Calculated properties

Compound & Symmetry & Case & Method & Result & experiment \\
\hline
ZrVP & Pnma & -0.5% biaxial strain in the (100) plane & SevenNet-l3i5 (machine-learned potential) & ΔE vs. the undeformed cell 0.627 meV/atom; mean in-plane stress (negative in compression) -1.317 GPa & - \\
Pb$_{2}$AlBiO$_{6}$ & No. 225 & P = 4 GPa & HSE06@PBE & theoretical E$_{g}$ (direct) 1.985 eV & - \\
LaNiAg & No. 189 & - & PET-OMat-S (machine-learned potential) & formation energy from the elements -0.29 eV/atom & - \\
Li$_{16}$Ta$_{2}$N$_{8}$O & No. 148 & (0001) in-plane biaxial strain of +1.5% & PBE & electron effective mass m* 0.80 m0 & - \\
FeCoO2 & P3m1 & - & PBEsol & cell volume per atom 9.3 Å³/atom & - \\
W$_{3}$Re & No. 71 & - & EAM (force field) & lowest ω$_{opt}$(Γ) (< 0 if imaginary) 116.9 cm-1 & - \\
TaW$_{2}$MoP$_{4}$ & No. 25 & +1% [100] uniaxial strain & PBE & cell volume per atom 15.0 Å³/atom & - \\
AgBiI$_{4}$ (silver bismuth tetraiodide) & No. 74 & strained +4.5% in shear between [100] and [001] & r2SCAN+rVV10 & theoretical energy band gap 1.24 eV & unstrained AgBiI4 (rudorffite, hexagonal setting, R-3m): band gap = 1.72 eV (powder, UV-vis diffuse reflectance) \\
AgCrS$_{2}$ (silver chromium disulfide) & No. 160 & (0001) in-plane biaxial strain of -1.5% & PBEsol & max. atomic spin moment m$_{s}$ 2.806 Bohr magnetons; ΔE vs. the undeformed cell 3.234 meV/atom; mean in-plane stress (negative in compression) -1.908 GPa & unstrained AgCrS2 (R3m): ordered moment = 2.66 μB (for Cr, 1.5 K, neutron powder diffraction) \\
Nb$_{3}$Mo$_{3}$Co$_{7}$ & No. 160 & +1% [0001] uniaxial strain & PBE & DOS near E$_{F}$ (about ±0.4 eV) 1.290 states/eV per atom; ΔE vs. the undeformed cell 1.557 meV/atom; uniaxial tensile stress (negative in compression) 3.736 GPa & - \\
Sc$_{2}$InHf$_{2}$N$_{5}$ & No. 166 & -1% [11$\bar{2}$0] uniaxial strain & PBE & lattice constant c 43.48 angstrom; crystal density 8.040 g/cm3; average distance from each atom to its closest neighbor 2.262 angstrom; min. Sc–1NN distance 2.260 angstrom; maximum first-shell bond length around scandium 2.284 angstrom; mean transverse strain ε$_{trans}$ 0.206 % & - \\
2H-tungsten diselenide & No. 194 & (0001) in-plane biaxial strain of -4.5% & MACE-MPA-0+D3(BJ) (machine-learned potential) & cell volume per atom 19.2 Å³/atom & unstrained WSe2 (P63/mmc): volume = 20.26 Å³/atom (diffraction) \\